Simulation summary

## RbLiAg2Te2 (P-3m1)
HSE results
volume: 28 Å³/atom

## ZrW2S6 (C2/m, no. 12)
optB88-vdW results
volume: 20 Å³/atom

## K2GeSeTe (P21/m, no. 11)
PET-OMat-S (machine-learned potential) results
volume: 38 Å³/atom

## GdCoSi (P4/nmm, no. 129)
GGA-PBEsol results
mass per unit volume: 7.924 g/cm3
average nearest-neighbor distance ⟨dNN⟩: 2.510 Å
lattice parameter a: 3.901 Å
c-axis length: 6.729 Å
mean bond length between the Gd site and its 8 nearest neighbours: 2.915 Å
experiment: a = 3.975, c = 6.746 Å (powder X-ray diffraction)

## CsRb4I2Cl3 (Immm, no. 71)
r²SCAN results
largest normal-mode wavenumber at the simulation cell's Brillouin-zone center: 135.5 cm^-1
ΔE_mix vs. Immm CsRb4I5 and Immm CsRb4Cl5: 30.69 meV per atom

## Si3C (P-3m1, no. 164), +2% [11-20] uniaxial strain
HSE results
N(E) within ~0.2 eV of EF: 0.109 states/eV per atom
strain energy Es: 2.826 meV per atom
σ_uniaxial (tensile > 0): 3.372 GPa

## BaPO3 (C2/m)
PBEsol+D3 results
calculated lowest direct band-gap energy E_dir: 1.657 eV

## WPtRu (P4/nmm, no. 129), using the WPtCu cell parameters
GGA-PBEsol results
N(E) within ~0.2 eV of EF: 0.794 states/eV per atom
directionally averaged bare plasma frequency: 5.267 eV
in-plane Drude plasma frequency: 6.158 eV
direction-averaged ρλ: 8.453 10⁻¹⁶ Ω m²
product of resistivity and electron mean free path in the ab plane: 6.275 10⁻¹⁶ Ω m²
ρλ along the c-axis: 27.64 10⁻¹⁶ Ω m²

## bct In, -1% [001] uniaxial strain
PBEsol+D3(BJ) results
N(E) within ~0.2 eV of EF: 0.425 states/eV per atom
mean magnitude of the group velocity on the Fermi surface: 15.59 10⁵ m/s
directionally averaged bare plasma frequency: 11.16 eV
in-plane Drude plasma frequency: 11.00 eV
c-axis Drude plasma frequency: 11.46 eV
direction-averaged ρλ: 6.471 10⁻¹⁶ Ω m²
experiment: unstrained In (I4/mmm): plasma energy 10.9 eV (unrestricted Drude plus two-Lorentz fit)

## VSi (P213, no. 198)
PBEsol+DMFT results
largest lasting magnetic moment of any d shell in the paramagnetic regime: 0.142 μB
largest instantaneous d-electron local moment: 1.869 μB
quasiparticle mass renormalization: 1.244

## HfMgB4 (P6/mmm, no. 191), (1,1) superlattice
AM05 results
N(E) within ~0.4 eV of EF: 0.135 states/eV per atom
directionally averaged bare plasma frequency: 4.771 eV
in-plane Drude plasma frequency: 4.430 eV
c-axis Drude plasma frequency: 5.389 eV
direction-averaged ρλ: 18.63 10⁻¹⁶ Ω m²
product of resistivity and electron mean free path in the ab plane: 21.32 10⁻¹⁶ Ω m²

## Rh2PdAuNi4Ge4 (I4mm, no. 107)
LDA results
remark: doubtful: it includes the strain energy of another functional's geometry
ΔE_mix vs. P4mm RhPdNi2Ge2 and P4mm RhAuNi2Ge2: -5.046 meV per atom